Computed values

r²SCAN gives LaYCu2Si2 (P-3m1) a volume per atom of 20.0 Å³/atom.
SevenNet-0 (machine-learned potential) predicts that NiPd2In3 (P-3m1) has a volume per atom of 17.3 Å³/atom.
HSE predicts that Nb3Mo5 (Amm2) has a volume per atom of 16.2 Å³/atom.
GGA-PBEsol predicts that ZnNi2In (P4/mmm) has a volume per atom of 13.3 Å³/atom.
HISS predicts that Mn2OsSi (F-43m) (remark: not the ground state) has a volume per atom of 13.7 Å³/atom.
r²SCAN gives α-Ti a volume per atom of 17.3 Å³/atom. Experiment gives it a volume of 17.64 Å³/atom (diffraction).
r²SCAN gives WCu2Ag (P4/mmm) a volume per atom of 14.0 Å³/atom.
r²SCAN predicts that VMo (Cmmm) has a volume per atom of 14.5 Å³/atom.
SevenNet-l3i5 (machine-learned potential) predicts that K2SnTaO6 (Fm-3m) has a volume per atom of 13.7 Å³/atom.
r²SCAN+D3(BJ)-ATM predicts that SrPtZnAl2 (I4mm) has a volume per atom of 20.0 Å³/atom.
SevenNet-0 (machine-learned potential) predicts that K3F2Br (Immm) (+3% uniaxial strain parallel to [100]) has a volume per atom of 27.0 Å³/atom.
GGA-PBEsol gives Ru4Zr3Ge (Im-3m) a volume per atom of 15.9 Å³/atom.